First-principles data

Formula, Space group, Case, Theory, Remark, Calculated E_gap [eV], experiment
SrHg2O2, C2/m, -, r2SCAN+rVV10, -, 2.21, -
Hg2P2Se6, C2/m, -, hybrid DFT (HSE06), -, 0.83, -
ordered Sr4NiGe0.5Si0.5, P-6m2, -, DFT (r2SCAN), -, 0.00, -
ZnO, Pm-3n, -, hybrid DFT (HSE06), -, 2.70, ZnO (P63mc): band gap = 3.4 eV
LiVWO6, R3, start: r²SCAN, GW (G0W0@r2SCAN), -, 4.08, -
La2SiCl2, R-3m, -, r2SCAN+D4, -, 0.52, -
potassium iodate, I23, -, DFT (r2SCAN), -, 3.31, "KIO3 (P1): optical gap = 4.02 eV (single crystal, 298 K, optical absorption edge)"
RaCd2As2, I4/mmm, -, hybrid DFT (HSE06), -, 0.60, -
LuMg2Zn4, I4/mmm, -, DFT (r2SCAN), -, 0.00, -
potassium bismuth sulfide, P4122, -, r2SCAN+rVV10, -, 1.66, "KBiS2 (R-3m): band gap = 1.55 eV (powder, diffuse reflectance)"
HoAu3, Pmmn, -, DFT (r2SCAN), 4f levels left out, 0.00, -
Cs2ZrSnTe4, Ama2, -, r2SCAN+rVV10, -, 0.66, -